Computed values

formula & symmetry & case & functional & result & observed \\
\hline
NbS & P-6m2 & - & PBEsol & density of states N(E) averaged over approximately E_F ± 0.4 eV 0.577 states/eV per atom; VRH shear modulus G 108.3 GPa; aggregate Young's modulus Y (VRH) 274.9 GPa; elastic stiffness coefficient c11 303.4 GPa; elastic stiffness coefficient c12 121.3 GPa; elastic stiffness coefficient c13 140.7 GPa & - \\
GaIn3Sb4 & I-42m & - & MACE-MPA-0 (machine-learned potential) & V/N 34.4 Å³/atom & - \\
AgGeSiAs2P & P1 & - & optB86b-vdW & density of states N(E) averaged over approximately E_F ± 0.4 eV 0.188 states/eV per atom & - \\
face-centered cubic Pd & - & (111)-plane biaxial strain: -1.5% & LDA & (ρλ)_ab 3.761 10⁻¹⁶ Ω m²; ρ_0 × λ (∥ c) 4.846 10⁻¹⁶ Ω m²; strain energy E_s 7.105 meV atom⁻¹; half-trace of the in-plane stress tensor (compression negative) -6.021 GPa & - \\
Cu & Fm-3m & under uniaxial strain of +1% in the [001] direction & MEAM (force field) & V/N 11.8 Å³/atom & unstrained Cu (Fm-3m): volume = 11.49 Å³/atom (180 K, diffraction) \\
Pd2La2Ge & Immm & - & r²SCAN & density of states N(E) averaged over approximately E_F ± 0.2 eV 0.310 states/eV per atom; product of resistivity and electron mean free path, averaged over directions 38.88 10⁻¹⁶ Ω m² & - \\
Ta2NaCsO6 & Fm-3m & - & MACE-MPA-0+D3(BJ) (machine-learned potential) & enthalpy of formation -2.70 eV/atom & - \\
Fe2CrCSn & P4/mmm & under uniaxial strain of +1.5% in the [001] direction & r2SCAN+rVV10 & density of states N(E) averaged over approximately E_F ± 0.2 eV 0.677 states/eV per atom; degree of spin polarisation around E_F -15.69 %; largest atomic spin magnetic moment 2.660 μB & - \\